Simulation summary

Compound, Symmetry, Case, observed, Method, Remark, Result
ordered Sb₂S₁.₅Se₀.₅Te, -, "2D sheet, +2.4% uniaxial strain in its plane, at right angles to a shortest lattice vector", -, r2SCAN meta-GGA, doubtful, electron affinity 4.54 eV
ordered Mg₀.₂₅Cd₀.₅Zn₀.₂₅O, "Pm, no. 6", +1% uniaxial strain along [001], -, MACE-MPA-0 (machine-learned potential), -, "energy relative to the unstrained cell 0.394 meV/atom; uniaxial stress, positive in tension 0.888 GPa"
Nb3V2N5, Amm2, -, -, PET-OMat-S (machine-learned potential), -, bulk modulus 319 GPa
H₂CdGeO₄, "Pm, no. 6", +0.5% biaxial strain in the (001) plane, -, DFT (PBE), -, calculated smallest direct gap 1.500 eV
PdNiSi2, P21/m, -, -, PET-OMat-S (machine-learned potential), -, volume 13.6 Å³ per atom
ordered CdW₀.₅Mo₀.₅O₄, "P2, no. 3", "+2.4% uniaxial strain along [001], other dimensions held", -, PBE+rVV10L, -, calculated smallest direct gap 2.464 eV
copper(I) iodide, -, 2D sheet, -, HSE06 hybrid DFT, -, ionization potential 5.71 eV
TiMn2, P63/mmc, -1% biaxial strain in the (0001) plane, -, DFT (PBEsol), -, strain normal to the (0001) plane 0.981 %
ordered Mg₀.₅Zn₀.₅S₀.₇₅Se₀.₂₅, "P3m1, no. 156", +1.6% biaxial strain in the (10-10) plane, -, MACE-MPA-0 (machine-learned potential), -, volume 23.1 Å³ per atom
cubic perovskite SRO, -, at 7.5 GPa, "SrRuO3 (orthorhombic distorted perovskite (GdFeO3 type), Pnma) at ambient pressure: saturation moment per atom 0.28 μB (high-field magnetization)", HSE06 hybrid DFT, -, net moment 0.40 μB per atom
HfSTe, -, sheet, -, r2SCAN meta-GGA, -, electron affinity 4.62 eV
cubic lead titanate, -, started as Pmmm, -, WC, doubtful: it includes the strain energy of another functional's geometry, energy relative to the Pm-3m structure -0.01 meV/atom
SnSe, Cmcm, on the lattice of PbSe, -, rev-vdW-DF2, -, mean distance to the nearest neighbour 2.733 Å; mean distance from the Sn site to its 5 nearest neighbours 3.026 Å
sodium disilicate, "P4/mmm, no. 123", +0.5% biaxial strain in the (100) plane, -, HSEsol, -, calculated band gap 2.90 eV
B2 ScMg, "Pm-3m, no. 221", on the lattice of MgLu, -, vdW-DF-cx, -, density of states within about 0.2 eV of the Fermi level 1.294 states/eV per atom; mean Fermi velocity 3.170 10⁵ m/s
PtAg₃, "Pm-3m, no. 221", -, -, PET-OMat-S (machine-learned potential), -, shear modulus (Hill average) 35.87 GPa; Young's modulus (Hill average) 97.97 GPa; elastic constant C11 148.0 GPa; elastic constant C12 108.2 GPa; elastic constant C44 53.24 GPa; Poisson's ratio (Hill average) 0.366